Crystal	Space group	Case	Functional	V/N [A^3/atom]	measured
spinel zinc cobaltite	-	non-spin-polarized	HSE	9.3	-
Hf3BN5	P21/c	-	r2SCAN+rVV10	11.9	-
β-brass (CuZn)	Pm-3m	-	r²SCAN	12.4	volume = 12.77 Å³/atom (diffraction)
Ni4Si3	Pnma	-	r²SCAN	11.7	-